DFT results

At the MACE-MPA-0 (machine-learned potential) level, C₃CaCd₂N₆ [No. 12] shows a transverse speed of sound in a polycrystal of 2.519 km/s and an elastic Debye temperature of 349.2 K.

According to HSE06@PBE, 4H-tin(IV) sulfide has a theoretical band gap of 1.89 eV. Experimentally, SnS2 (P63mc) has a band gap of 2.22 eV (4-layer polytype, optical absorption).

According to PBE+D3, a (0001)-oriented surface of GaInO₃ [No. 148] (9.4 Å thick film) (remark: doubtful: it includes the strain energy of another functional's geometry) has a surface energy of 1.52 J/m².

According to SevenNet-0 (machine-learned potential), GeMgO₂ [No. 62] has a volume of 14.7 Å³ per atom.

At the DFT (LDA) level, an ultrathin sheet of tetradymite-type Sb₂SeTe₂ (number of layers: 2) shows a theoretical smallest direct gap of 0.408 eV. Experimentally, bulk Sb2SeTe2 (R-3m) has a band gap of 0.34 eV (296 K, optical transmission).

According to HSE06+D3(BJ)-ATM, MoSe₄W [No. 59] has a theoretical band gap of 1.27 eV. As measured, Mo0.5W0.5Se2 (monolayer, P63/mmc) has an optical gap of 1.57 eV (monolayer, 300 K, photoluminescence).

At the DFT (LDA) level, Y2Sc2InN5 [C2/m] shows a mean electron mass of 0.34 electron masses.

According to DFT-PBEsol, the (11-20) surface of RhCo [P-6m2] (9.2 Å film) has a mean distance to the nearest neighbour of 2.467 Å, a distance between the film's outermost nuclei of 7.871 Å and a shortest distance between two atoms of 2.379 Å.